Computed values

r2SCAN+rVV10 shifted to the HSE06 gap run on BPN₃H₉ in P2₁/c, no. 14 finished: long-wavelength refractive index = 1.62, high-frequency dielectric constant = 2.62, n at 589 nm = 1.64, optical birefringence (λ → ∞) = 0.050, birefringence at a wavelength of 589 nm = 0.053, V_d = 51
r2SCAN shifted to the HSE06 gap run on rubidium dysprosium erbium oxide (Rb₃Dy₂ErO₆) in C2/m, no. 12 finished: long-wavelength refractive index = 1.83, high-frequency dielectric constant = 3.34, n at 589 nm = 1.86, optical birefringence (λ → ∞) = 0.061, birefringence at a wavelength of 589 nm = 0.065, V_d = 42
r2SCAN shifted to the HSE06 gap run on barium cerium tin oxide (Ba₃CeSn₂O₉) in P3̄m1, no. 164 finished: long-wavelength refractive index = 2.00, high-frequency dielectric constant = 4.00, n at 589 nm = 2.04, optical birefringence (λ → ∞) = 0.004, birefringence at a wavelength of 589 nm = 0.004, V_d = 31
r2SCAN shifted to the HSE06 gap run on Bi₃LiO₄At₂ in Amm2, no. 38 finished: long-wavelength refractive index = 2.58, high-frequency dielectric constant = 6.67, n at 589 nm = 2.84, optical birefringence (λ → ∞) = 0.163, birefringence at a wavelength of 589 nm = 0.278, threshold energy for direct absorption of 1 per micrometer = 2.40 eV
r2SCAN shifted to the HSE06 gap run on GeO₂ in R32, no. 155 finished: long-wavelength refractive index = 1.51, high-frequency dielectric constant = 2.29, n at 589 nm = 1.53, optical birefringence (λ → ∞) = 0.010, birefringence at a wavelength of 589 nm = 0.009, V_d = 51; vs observed: GeO2 (P42/mnm): electronic permittivity = 4.4 (along c); GeO2 (amorphous): refractive index = 1.607 (at 589 nm); GeO2 (hexagonal, P3121): size of the birefringence = 0.04
r2SCAN+rVV10 shifted to the HSE06 gap run on strontium gold bromide (SrAu₂Br₈) in I422, no. 97 finished: long-wavelength refractive index = 2.37, high-frequency dielectric constant = 5.60, n at 589 nm = 3.01, optical birefringence (λ → ∞) = 0.362, birefringence at a wavelength of 589 nm = 1.404, threshold energy for direct absorption of 1 per micrometer = 1.75 eV
r2SCAN+U+rVV10 shifted to the HSE06 gap run on RbScVCl6 in P-31c finished: long-wavelength refractive index = 1.70, high-frequency dielectric constant = 2.89, n at 589 nm = 1.73, optical birefringence (λ → ∞) = 0.028, birefringence at a wavelength of 589 nm = 0.038, V_d = 27
r2SCAN+rVV10 shifted to the HSE06 gap run on francium thallium chloride (FrTlCl₂) in R3̄m, no. 166 finished: long-wavelength refractive index = 1.81, high-frequency dielectric constant = 3.29, n at 589 nm = 1.86, optical birefringence (λ → ∞) = 0.017, birefringence at a wavelength of 589 nm = 0.018, V_d = 27
r2SCAN shifted to the HSE06 gap + SOC run on PbPtPuO6 in P-31c finished: long-wavelength refractive index = 2.40, high-frequency dielectric constant = 5.76, n at 589 nm = 2.53, optical birefringence (λ → ∞) = 0.138, birefringence at a wavelength of 589 nm = 0.157, V_d = 12
r2SCAN shifted to the HSE06 gap run on cesium protactinium neptunium oxide (Cs₂Pa₃NpO₁₂) in R3̄m, no. 166 finished: long-wavelength refractive index = 1.94, high-frequency dielectric constant = 3.75, n at 589 nm = 2.00, optical birefringence (λ → ∞) = 0.005, birefringence at a wavelength of 589 nm = 0.005, threshold energy for direct absorption of 1 per micrometer = 3.65 eV
r2SCAN shifted to the HSE06 gap run on CaSiB₂O₆ in R3̄, no. 148 finished: long-wavelength refractive index = 1.70, high-frequency dielectric constant = 2.88, n at 589 nm = 1.71, optical birefringence (λ → ∞) = 0.060, birefringence at a wavelength of 589 nm = 0.062, V_d = 79
r2SCAN shifted to the HSE06 gap run on sodium rhodium vanadium sulfide (Na₃Rh₂VS₆) in C2/m, no. 12 finished: long-wavelength refractive index = 2.71, high-frequency dielectric constant = 7.36, n at 589 nm = 3.05, optical birefringence (λ → ∞) = 0.445, birefringence at a wavelength of 589 nm = 0.659, threshold energy for direct absorption of 1 per micrometer = 2.26 eV
r2SCAN+rVV10 shifted to the HSE06 gap run on barium strontium zinc sulfide (BaSrZnS₃) in Pnma, no. 62 finished: long-wavelength refractive index = 2.23, high-frequency dielectric constant = 4.96, n at 589 nm = 2.32, optical birefringence (λ → ∞) = 0.011, birefringence at a wavelength of 589 nm = 0.014, V_d = 18
r2SCAN+rVV10 shifted to the HSE06 gap run on Tl3Bi2PuTe6 in C2/m finished: long-wavelength refractive index = 3.81, high-frequency dielectric constant = 14.5, n at 589 nm = 5.29, optical birefringence (λ → ∞) = 0.057, birefringence at a wavelength of 589 nm = 0.326, threshold energy for direct absorption of 1 per micrometer = 1.56 eV
r2SCAN shifted to the HSE06 gap run on Rb₂BaPt₂C₈N₈ in P4/mmm, no. 123 finished: long-wavelength refractive index = 1.77, high-frequency dielectric constant = 3.14, n at 589 nm = 1.85, optical birefringence (λ → ∞) = 0.104, birefringence at a wavelength of 589 nm = 0.028, V_d = 7.3
r2SCAN+rVV10 shifted to the HSE06 gap run on C₆H₆N₂O₂ in P2₁/c, no. 14 finished: long-wavelength refractive index = 2.02, high-frequency dielectric constant = 4.08, n at 589 nm = 2.34, optical birefringence (λ → ∞) = 0.524, birefringence at a wavelength of 589 nm = 1.018, threshold energy for direct absorption of 1 per micrometer = 2.19 eV
r2SCAN+U shifted to the HSE06 gap run on CrSe₃O₈H in Pnma, no. 62 finished: long-wavelength refractive index = 1.82, high-frequency dielectric constant = 3.31, n at 589 nm = 1.85, optical birefringence (λ → ∞) = 0.096, birefringence at a wavelength of 589 nm = 0.106, V_d = 34
r2SCAN shifted to the HSE06 gap run on SrZrWO6 in P-31c finished: long-wavelength refractive index = 1.99, high-frequency dielectric constant = 3.97, n at 589 nm = 2.04, optical birefringence (λ → ∞) = 0.113, birefringence at a wavelength of 589 nm = 0.124, V_d = 29
r2SCAN+rVV10 shifted to the HSE06 gap run on K4H3Br in P-3m1 finished: long-wavelength refractive index = 1.61, high-frequency dielectric constant = 2.59, n at 589 nm = 1.65, optical birefringence (λ → ∞) = 0.005, birefringence at a wavelength of 589 nm = 0.008, V_d = 22
r2SCAN shifted to the HSE06 gap run on Ac₂N₂Te in C2/c, no. 15 finished: long-wavelength refractive index = 2.77, high-frequency dielectric constant = 7.66, n at 589 nm = 3.05, optical birefringence (λ → ∞) = 0.045, birefringence at a wavelength of 589 nm = 0.133, threshold energy for direct absorption of 1 per micrometer = 1.77 eV
r2SCAN+U shifted to the HSE06 gap run on Sr2HfVO6 in C2/m finished: long-wavelength refractive index = 2.11, high-frequency dielectric constant = 4.45, n at 589 nm = 2.18, optical birefringence (λ → ∞) = 0.088, birefringence at a wavelength of 589 nm = 0.114, threshold energy for direct absorption of 1 per micrometer = 2.55 eV
r2SCAN+rVV10 shifted to the HSE06 gap run on Pu₂O₂BrCl in P4mm, no. 99 finished: long-wavelength refractive index = 2.13, high-frequency dielectric constant = 4.55, n at 589 nm = 2.22, optical birefringence (λ → ∞) = 0.065, birefringence at a wavelength of 589 nm = 0.106, threshold energy for direct absorption of 1 per micrometer = 2.66 eV
r2SCAN shifted to the HSE06 gap run on RaB₁₂H₁₂ in P31c, no. 159 finished: long-wavelength refractive index = 1.74, high-frequency dielectric constant = 3.02, n at 589 nm = 1.77, optical birefringence (λ → ∞) = 0.001, birefringence at a wavelength of 589 nm = 0.001, V_d = 41
r2SCAN+U shifted to the HSE06 gap run on cesium tin molybdenum fluoride (CsSn₂MoF₈) in P1̄, no. 2 finished: long-wavelength refractive index = 1.73, high-frequency dielectric constant = 3.00, n at 589 nm = 1.80, optical birefringence (λ → ∞) = 0.214, birefringence at a wavelength of 589 nm = 0.307, V_d = 13